Task: estimate the MACE-MPA-0 (machine-learned potential) result for the (001) surface of RuO2 (P42/mnm) (7.7 Å film).
Answer: surface energy σ 1.71 J/m²

Task: estimate the PET-OMAD-S (machine-learned potential) result for TiVC$_{2}$ (P4/mmm, tetragonal).
Answer: lowest optical phonon frequency at Γ (imaginary shown as negative) 278.8 1/cm

Task: estimate the HSE06@PBE result for Pb$_{3}$SSe$_{2}$ (Immm, orthorhombic).
Answer: calculated band gap E$_{g}$ 0.77 eV

Q: What does SevenNet-0 (machine-learned potential) give for BaTaSbO6 (P312)?
A: The E$_{f}$ is -2.48 eV atom⁻¹.

Task: estimate the PET-OMAD-S (machine-learned potential) result for In$_{4}$GaAs$_{4}$Sb (R3m, rhombohedral).
Answer: lowest optical phonon frequency at Γ (imaginary shown as negative) 29.68 1/cm

Q: What does DFT (LDA) give for TiS$_{3}$ (P2$_{1}$/m, monoclinic)?
A: The incompressibility is 49 GPa.

Task: estimate the DFT-PBE result for a neutral vacancy on the C sublattice (site 2 of 2) in 4H-SiC (P6$_{3}$mc, hexagonal) (32-atom supercell).
Answer: average displacement of first-nearest-neighbor atoms away from the defect site -0.001 Å and max. displacement of host atoms 0.091 Å

Q: What does vdW-DF-C09 give for ordered In$_{0.4}$Ga$_{0.6}$As (Cm, monoclinic)?
A: The calculated HOMO-LUMO energy gap ΔE$_{HL}$ is 0.000 eV.

Task: estimate the DFT-PBEsol result for a neutral In vacancy in rock-salt InP (Fm-3m) (32-atom cell).
Answer: average displacement of first-nearest-neighbor atoms away from the defect site 0.140 Å and max. displacement of host atoms 0.140 Å

Task: estimate the AM05 result for MgCd$_{2}$Zn$_{3}$O$_{6}$ (C2, monoclinic).
Answer: direction-averaged hole mass m$_{h}$ (harmonic mean) 0.410 m_0

Task: estimate the PW91 result for a (010) slab of TiNbO$_{4}$ (~10 Å thick ({110} of the parent tetragonal lattice)).
Answer: vacuum work function 4.06 eV

Task: estimate the DFT-PBEsol result for a neutral In vacancy in AlInO3 (R3c) (40-atom cell).
Answer: total spin magnetic moment of the cell 3 Bohr magnetons and largest atomic spin magnetic moment 0.378 Bohr magnetons

Task: estimate the WC result for GeC$_{2}$N$_{4}$ (Pn$\bar{3}$m, cubic).
Answer: E$_{f}$ 0.24 eV atom⁻¹

In experiments on SiO2 (P42/mnm), the optical gap is 8.75 eV (single crystal, 290 K, optical absorption threshold).
Q: What does HSE06@PBE give for α-quartz SiO$_{2}$ (P3$_{1}$21, trigonal)?
A: The calculated direct gap E$_{g}$,dir is 7.987 eV.

Task: estimate the DFT-PBEsol result for the (110) ordered Cs$_{0.5}$K$_{0.5}$ surface (P4/mmm, tetragonal) (thickness t = 12.2 Å) (remark: doubtful).
Answer: DOS within ~0.2 eV of E$_{F}$ 0.935 states/eV per atom

Experiment gives Al0.5In0.5N (alloy, wurtzite, P63mc) an optical gap of 2.56 eV (film, sputtered on sapphire, degenerate n-type 10^20-10^21 cm-3, Burstein-Moss shifted).
Q: What does HSE06@PBE give for ordered Al$_{0.5}$In$_{0.5}$N (Cm, monoclinic)?
A: The calculated band gap E$_{g}$ is 2.46 eV.

Q: What does MACE-MPA-0 (machine-learned potential) give for the (010) Ni$_{3}$Te$_{2}$ surface (P2$_{1}$/m, monoclinic) (thickness t = 5.7 Å)?
A: The surface energy σ is 0.72 J/m².

Q: What does DFT (LDA) give for TiMoPt$_{2}$Ni$_{2}$ (Cm, monoclinic)?
A: The DOS within ~0.2 eV of E$_{F}$ is 0.682 states/eV per atom.

Task: estimate the DFT-PBEsol result for a neutral C interstitial in TiC (R-3m) (under +3% of biaxial strain in the (111) plane, 32-atom cell).
Answer: max. displacement of host atoms 0.430 Å

Task: estimate the DFT-PBEsol result for Ti$_{3}$InO$_{6}$ (R3, rhombohedral).
Answer: net magnetic moment μ 0.29 μ_B/atom

Q: What does r2SCAN+D3(BJ) give for Zr substituting for Y in YSc2In2N5 (R3m) (1 in 4)?
A: The energy of substitution is 0.16 eV.

Q: What does DFT-PBEsol give for the (010) TiPdSi$_{2}$ surface (Pmn2$_{1}$, orthorhombic) (thickness t = 11.8 Å)?
A: The vacuum work function is 4.68 eV.

Q: What does PET-MAD-S 1.6 (machine-learned potential) give for Ga2AsN (Cm)?
A: The atomic volume is 16.2 Å³ per atom.

Task: estimate the DFT-PBE result for the (010) Ag$_{3}$O$_{4}$ surface (P2$_{1}$/c, monoclinic) (thickness t = 9.3 Å).
Answer: DOS within ~0.2 eV of E$_{F}$ 0.655 states/eV per atom